First-principles data

Compound, Symmetry, System, experiment, Theory, Result
NbLa2SiN5, "Ima2, #46", -, -, r2SCAN, density 6.43 g/cm³; energy above competing phases -11 meV/atom; cohesive energy 6.30 eV/atom
CoTeO4, "I41md, #109", -, -, HSE06, magnetic moment 0.00 μB per atom
Ni2Na2O4I, "P2/m, #10", -, -, r2SCAN, formation energy -1.27 eV per atom
Be3Co, "I4/mmm, #139", -, -, r2SCAN, shear modulus 90.4 GPa; Young's modulus 227 GPa
SnBiBaKTe5, "Cmc21, #36", -, -, r2SCAN+rVV10, magnetic moment 0.00 μB per atom
V3CO3, "Pm-3m, #221", -, -, PBE, formation energy -1.63 eV per atom
K2BeF4 (potassium fluoroberyllate), "I-4, #82", -, -, HSE06, calculated least direct gap 8.29 eV; density 2.07 g/cm³; energy above competing phases 107 meV/atom
La5Si3, "I4/mcm, #140", -, volume 28.05 Å³/atom (diffraction), PBE, volume 27.9 Å³ per atom
MnCuK2F6, "Cmc21, #36", -, -, r2SCAN+U, magnetic moment 0.40 μB per atom
Ni2AgKF6, "Fm-3m, #225", -, -, r2SCAN+U, calculated least direct gap 3.58 eV
Fe3Mn3SiP2, "P-62m, #189", -, -, r2SCAN, density 6.65 g/cm³; energy above competing phases 4 meV/atom; cohesive energy 4.38 eV/atom; states at Fermi level 0.25 per eV per atom
Ag4RbAs2, "R-3m, #166", -, -, r2SCAN, calculated band gap 0.00 eV
Co9YSi4, "I4/mcm, #140", -, -, r2SCAN, volume 12.1 Å³ per atom
PtPb2O6, "Pnnm, #58", no spin, -, r2SCAN, formation energy -0.82 eV per atom
Cs2Ag2ZrTe4, P42/mcm, -, -, PBE, formation energy -0.81 eV per atom
Ti2CoSr2O7, "Cmcm, #63", -, -, r2SCAN+U, volume 13.2 Å³ per atom
Bi2O6S, "C2/c, #15", -, -, LDA, volume 12.5 Å³ per atom
ZrP2 (zirconium diphosphide), "Pa-3, #205", -, -, PBE, magnetic moment 0.00 μB per atom
Co4MnSc, "F-43m, #216", -, -, r2SCAN, density 7.15 g/cm³; cohesive energy 4.60 eV/atom; states at Fermi level 1.045 per eV per atom
VBO4, C2221, -, -, r2SCAN, volume 13.7 Å³ per atom
Fe2Cs3Te4F, "Imm2, #44", -, -, r2SCAN+rVV10, largest atomic moment 3.43 μB; magnetisation 0.00 T; lead of parallel spins over the best other order -370 meV per magnetic atom
Rb3TmS3, C2/m, -, -, r2SCAN, density 3.43 g/cm³; energy above competing phases 51 meV/atom
chalcopyrite silver indium telluride, -, -, -, r2SCAN, centre of the filled Ag d states -3.78 eV
AlMgB4, "P6/mmm, #191", -, -, PBE, bulk modulus 171 GPa